Simulation summary

vdW-DF3-opt1 run on Ba2Bi2O5 in P21/c finished: atomic volume = 18.4 Å³/atom
r²SCAN run on CsI2Cl in R-3m finished: atomic volume = 45.0 Å³/atom
GGA-PBEsol run on In2AlNSb2 in I-4m2 finished: atomic volume = 25.4 Å³/atom
HSEsol run on Zn4SnS5 in I4/mmm finished: atomic volume = 17.4 Å³/atom
r²SCAN run on SrRhP in P-6m2 finished: atomic volume = 21.5 Å³/atom
r²SCAN run on 2H-ScCuO2, under uniaxial strain of +2% in the [0001] direction finished: atomic volume = 12.8 Å³/atom; vs observed: unstrained ScCuO2 (P63/mmc): volume 12.78 Å³/atom (200 K, diffraction)
rev-vdW-DF2 run on P2Se in P21/m finished: atomic volume = 21.3 Å³/atom
HSE run on Zr2Fe in I4/mcm finished: atomic volume = 18.5 Å³/atom; vs observed: volume 19.01 Å³/atom (diffraction)
r²SCAN run on KNa2POS3 in Cm, at 1 GPa finished: atomic volume = 21.1 Å³/atom
r2SCAN+rVV10 run on NiInSn in I4/mmm finished: atomic volume = 19.1 Å³/atom
OFR2 run on HgTl2SnI4 in C2/m finished: atomic volume = 37.5 Å³/atom
GGA-PBEsol run on half-Heusler LuNiSb in F-43m finished: atomic volume = 19.7 Å³/atom; vs observed: volume 20.04 Å³/atom (diffraction)
HSE run on CdPb3S3Se in R3m finished: atomic volume = 33.3 Å³/atom
GGA-PBEsol run on Ba2BiTaO6 in C2/m finished: atomic volume = 15.5 Å³/atom
HSE run on RbBrF in I4/mmm finished: atomic volume = 27.6 Å³/atom
MS-B86bl run on Cs2ZnF5 in P4/mmm finished: atomic volume = 23.6 Å³/atom